crystal & symmetry & case & expt. & theory & remark & result \\
\hline
PbSn$_{2}$MgTe$_{4}$ & Pmm2, #25 & - & - & PET-OMAD-S (machine-learned potential) & - & heat of formation -0.42 eV per atom \\
NiCu$_{4}$S$_{5}$ & I-4, #82 & - & - & LDA & doubtful: it includes the strain energy of another functional's geometry & heat of formation -0.28 eV per atom \\
Ba3LaAg4 & R-3m & - & - & r²SCAN & - & cell volume per atom 32.0 A^3/atom \\
Sr$_{2}$Co$_{2}$In & Immm, #71 & spin-paired calculation & - & GGA-PBEsol & - & cell volume per atom 22.3 A^3/atom \\
USbBi & P4/nmm, #129 & - & - & LDA (VWN) & - & magnetization M 0.00 μB/atom \\
Te & P2$_{1}$2$_{1}$2$_{1}$, #19 & - & Te (P3221): volume 33.77 Å³/atom (diffraction) & rev-vdW-DF2 & - & cell volume per atom 33.6 A^3/atom \\
C2H2N4O12 & P21/c & +2.4% biaxial strain in the (010) plane & - & r2SCAN+D3(BJ) & doubtful & directionally averaged hole effective mass (harmonic mean) 5.163 mₑ \\
MnInF$_{6}$ & R-3m, #166 & - & - & GGA-PBEsol & - & mean NN distance 1.899 Å; average nearest-neighbor distance at the 6-coordinate Mn site 1.805 Å \\
Au7Si & Fm-3m & - & - & GGA-PBEsol & - & calculated band gap 0.00 eV \\
Ga3Al4BN8 & P3m1 & - & - & PBE0 & - & calculated band gap 4.87 eV \\
RaSr$_{2}$Pb$_{6}$As$_{6}$ & P-31m, #162 & - & - & r2SCAN0 & - & calculated E$_{g}$ (direct) 1.369 eV \\
CrSO$_{4}$ & C2/c, #15 & - & - & GGA-PBEsol & - & shear modulus (VRH average) 14.82 GPa; isotropic Young's modulus in the Voigt–Reuss–Hill (VRH) scheme 35.03 GPa; maximum site-projected spin moment 3.625 μB; median ħω of optical transitions 9.711 eV; ν$_{H}$ 0.182; polycrystalline longitudinal elastic wave velocity v$_{l}$ 3.598 km/s \\